Formula, Space group, Case, Functional, Remark, Result, experimental value
MoN2, P-6m2, at 8 GPa, DFT (LDA), -, calculated lowest direct bandgap 1.335 eV, -
trigonal SrMn2P2, "P-3m1, trigonal", cell parameters taken from CaMn2P2, MVS, -, average DOS within approximately ±0.2 eV of the Fermi level 0.570 states/eV per atom; DOS spin polarization near E_F -15.80 %; largest atomic spin magnetic moment 2.559 Bohr magnetons, -
trigonal Mg3Ir2ZnSi2, "P3m1, trigonal", -, DFT-PBEsol, -, C33 174.3 GPa; C44 70.16 GPa; polycrystalline Poisson's ratio ν (Hill average) 0.251; aggregate compressional wave velocity V_P 5.476 km/s; isotropic aggregate V_S 3.155 km/s; Debye temperature from elastic constants 414.7 K, -
orthorhombic TaNbGe, "Fmmm, orthorhombic", -, SevenNet-l3i5 (machine-learned potential), without LO-TO splitting, highest optical phonon frequency at Γ 273 cm-1, -
cubic MgLu3O, "Pm-3m, cubic", (111)-plane biaxial strain: +2%, DFT-r2SCAN, -, volume per atom 21.2 A^3/atom, -
Be3Zn2SeTe4, R3m, -2.25% uniaxial strain along [11-20], DFT-PBEsol, -, c 49.61 Å; density 5.407 g cm⁻³; average distance from each atom to its closest neighbor 2.398 Å; minimum first-shell distance around Zn 2.449 Å; longest Zn bond length in the first coordination shell 2.620 Å; strain averaged over the two transverse directions 0.543 %, -
rhombohedral AgTlSe2, "R-3m, rhombohedral", -, DFT-PBEsol, -, volume per atom 22.5 A^3/atom, AgTlSe2 (P-31m): volume = 28.01 Å³/atom (diffraction)
triclinic Cu2InAlSe3S, "P1, triclinic", -, PET-MAD-S 1.6 (machine-learned potential), -, volume per atom 22.2 A^3/atom, -